DFT results

* Pd₂Ru₃Ta₃ [Pmmm], -2.25% (100) biaxial strain: r2SCAN cell length a 3.954 Å, b lattice parameter 3.863 Å, lattice parameter c 7.864 Å, mass per unit volume 14.64 g/cm3, average nearest-neighbour interatomic distance 2.692 Å, smallest first-neighbour distance of tantalum 2.632 Å
* Zr6W [R-3]: r2SCAN cell length a 13.09 Å, lattice parameter c 3.113 Å, mass per unit volume 7.885 g/cm3, average nearest-neighbour interatomic distance 2.832 Å
* Ta₂O₅ [Pmmn], -0.5% [100] uniaxial strain: PBEsol cell length a 3.826 Å, b lattice parameter 13.05 Å, lattice parameter c 3.867 Å, mass per unit volume 7.600 g/cm3, average nearest-neighbour interatomic distance 1.930 Å, smallest first-neighbour distance of tantalum 1.903 Å; vs measured: unstrained Ta2O5 (rhombic): density 8.2 g/cm³
* Sn₄CuNi₂ [R-3m], -1% (0001) biaxial strain: r2SCAN cell length a 4.138 Å, lattice parameter c 26.14 Å, mass per unit volume 8.430 g/cm3, average nearest-neighbour interatomic distance 2.575 Å, smallest first-neighbour distance of copper 2.514 Å, distance from copper to the furthest atom in its first coordination sphere 2.723 Å
* Cu₄AgDy [F-43m]: PBEsol cell length a 7.030 Å, mass per unit volume 10.03 g/cm3, average nearest-neighbour interatomic distance 2.617 Å, smallest first-neighbour distance of silver 2.913 Å, distance from silver to the furthest atom in its first coordination sphere 3.044 Å; vs measured: a = 7.112 Å (AuBe5 type, powder, X-ray diffraction)
* Ga₇InSe₇S [P3m1], external pressure of 1.5 GPa: r2SCAN+D3(BJ) cell length a 3.732 Å, lattice parameter c 31.36 Å, mass per unit volume 5.214 g/cm3, average nearest-neighbour interatomic distance 2.443 Å, smallest first-neighbour distance of gallium 2.369 Å, distance from gallium to the furthest atom in its first coordination sphere 2.589 Å
* Pt₂Co₃Fe₃ [P4mm]: PBEsol cell length a 2.763 Å, lattice parameter c 12.58 Å, mass per unit volume 12.70 g/cm3, average nearest-neighbour interatomic distance 2.454 Å
* Sn₂CuPd₉ [P4/mmm], +1% [110] uniaxial strain: r2SCAN cell length a 4.012 Å, lattice parameter c 11.57 Å, mass per unit volume 11.23 g/cm3, average nearest-neighbour interatomic distance 2.759 Å, smallest first-neighbour distance of tin 2.788 Å, distance from tin to the furthest atom in its first coordination sphere 2.850 Å
* NbTa₂ZrHfC₅ [Imm2], +1.5% (001) biaxial strain: r2SCAN cell length a 3.263 Å, b lattice parameter 4.611 Å, lattice parameter c 15.96 Å, mass per unit volume 10.85 g/cm3, average nearest-neighbour interatomic distance 2.262 Å, smallest first-neighbour distance of tantalum 2.243 Å
* Sn₂NbTiAs₂ [P4mm], +4.5% (001) biaxial strain: r2SCAN cell length a 4.006 Å, lattice parameter c 7.945 Å, mass per unit volume 6.876 g/cm3, average nearest-neighbour interatomic distance 2.718 Å, smallest first-neighbour distance of niobium 2.693 Å, distance from niobium to the furthest atom in its first coordination sphere 2.996 Å
* Sn₄CuPt₃Ba₂ [P-4m2], external pressure of 0.5 GPa: r2SCAN cell length a 4.741 Å, lattice parameter c 10.66 Å, mass per unit volume 9.695 g/cm3, average nearest-neighbour interatomic distance 2.870 Å, smallest first-neighbour distance of barium 3.526 Å, distance from barium to the furthest atom in its first coordination sphere 4.051 Å
* Ir₃Fe₂ [C2/m], all spins aligned parallel: PBEsol cell length a 4.615 Å, b lattice parameter 2.665 Å, lattice parameter c 10.70 Å, mass per unit volume 17.56 g/cm3, average nearest-neighbour interatomic distance 2.569 Å
* C₁₂H₁₁Cl₃CoN₆ [P-1], external pressure of 0.5 GPa: r2SCAN+D3(BJ) cell length a 6.551 Å, b lattice parameter 9.651 Å, lattice parameter c 12.22 Å, mass per unit volume 1.807 g/cm3, average nearest-neighbour interatomic distance 1.248 Å, smallest first-neighbour distance of chlorine 2.013 Å; vs measured: C12H11Cl3CoN6 (P-1): a = 6.717, b = 9.674, c = 12.513 Å (single crystal, 100 K, single-crystal X-ray diffraction, on the paper's own axes)
* Sc4AsSb2Bi [P2/m], at 1.5 GPa: r2SCAN cell length a 7.076 Å, b lattice parameter 4.078 Å, lattice parameter c 7.105 Å, mass per unit volume 6.071 g/cm3, average nearest-neighbour interatomic distance 2.849 Å, smallest first-neighbour distance of arsenic 2.802 Å
* NiFe3O6 [Cmmm], -3% uniaxial strain along [001]: r2SCAN cell length a 7.313 Å, b lattice parameter 9.699 Å, lattice parameter c 2.854 Å, mass per unit volume 5.287 g/cm3, average nearest-neighbour interatomic distance 1.854 Å, smallest first-neighbour distance of iron 1.783 Å
* GaIn₅P₃Sb₃ [P3m1], +2.4% [0001] uniaxial strain: r2SCAN cell length a 4.331 Å, lattice parameter c 21.94 Å, mass per unit volume 5.136 g/cm3, average nearest-neighbour interatomic distance 2.599 Å, smallest first-neighbour distance of gallium 2.391 Å, distance from gallium to the furthest atom in its first coordination sphere 2.668 Å
* La3Cu2Ge4 [C2/m], -1.2% uniaxial strain along [100]: r2SCAN cell length a 11.22 Å, b lattice parameter 4.261 Å, lattice parameter c 8.490 Å, mass per unit volume 6.913 g/cm3, average nearest-neighbour interatomic distance 2.639 Å, smallest first-neighbour distance of lanthanum 3.138 Å
* AlGa₃In₂As₆ [C222], +1.5% (001) biaxial strain: HSE06 cell length a 5.895 Å, b lattice parameter 17.69 Å, lattice parameter c 5.747 Å, mass per unit volume 5.072 g/cm3, average nearest-neighbour interatomic distance 2.506 Å, smallest first-neighbour distance of aluminum 2.477 Å
* InCdLiSe₃ [Cm], +2% (010) biaxial strain: HSE06 cell length a 14.39 Å, b lattice parameter 4.182 Å, lattice parameter c 6.147 Å, mass per unit volume 4.673 g/cm3, average nearest-neighbour interatomic distance 2.586 Å, smallest first-neighbour distance of cadmium 2.638 Å
* Ca3FeNb2O9 [P-3m1], at 6 GPa: PBEsol cell length a 5.505 Å, lattice parameter c 6.772 Å, mass per unit volume 4.726 g/cm3, average nearest-neighbour interatomic distance 2.091 Å, smallest first-neighbour distance of iron 1.950 Å, distance from iron to the furthest atom in its first coordination sphere 1.950 Å
* AgRuF₆ [P-31c], external pressure of 5 GPa: HSE06 cell length a 5.040 Å, lattice parameter c 9.760 Å, mass per unit volume 4.995 g/cm3, average nearest-neighbour interatomic distance 1.918 Å, smallest first-neighbour distance of fluorine 1.850 Å, distance from fluorine to the furthest atom in its first coordination sphere 1.850 Å
* In₃AgNiRh [Amm2]: r2SCAN cell length a 3.196 Å, b lattice parameter 4.612 Å, lattice parameter c 13.92 Å, mass per unit volume 9.937 g/cm3, average nearest-neighbour interatomic distance 2.742 Å, smallest first-neighbour distance of nickel 2.666 Å
* SiTe₂ [P2₁/c]: r2SCAN+D3(BJ) cell length a 6.741 Å, b lattice parameter 9.160 Å, lattice parameter c 6.629 Å, mass per unit volume 4.657 g/cm3, average nearest-neighbour interatomic distance 2.515 Å, conventional-cell β 99.25 °; vs measured: SiTe2 (phase not stated): density 4.39 g/cm³
* tetragonal TiCaO₃, -1.5% [110] uniaxial strain: HSE06 cell length a 5.321 Å, lattice parameter c 7.780 Å, mass per unit volume 4.099 g/cm3, average nearest-neighbour interatomic distance 2.029 Å, smallest first-neighbour distance of calcium 2.422 Å, distance from calcium to the furthest atom in its first coordination sphere 2.661 Å; vs measured: unstrained TiCaO3 (monoclinic): density 4.02 g/cm³; unstrained TiCaO3 (tetragonal I4/mcm): a = 5.498, c = 7.783 Å (high-temperature phase, above 1498 K transition)